Calculated properties

According to rev-vdW-DF2, orthorhombic HfSnS₂Te₂ [Imma, no. 74] (-1.2% biaxial strain in the (001) plane) has a computed band gap Eg of 0.00 eV. Measurements on AlAs (F-43m) find a band gap of 2.16 eV. At the GLLB-SC level, zinc-blende AlAs [F-43m, no. 216] shows a computed band gap Eg of 2.52 eV. According to HSE06@PBE, In3Ga3P5As [P3m1] (+2% uniaxial strain along [1-100], other dimensions held) has a computed band gap Eg of 1.15 eV. According to rSCAN, tetragonal Ag₅Al₂ [I4/mmm, no. 139] (at 2.5 GPa) has a computed band gap Eg of 0.00 eV.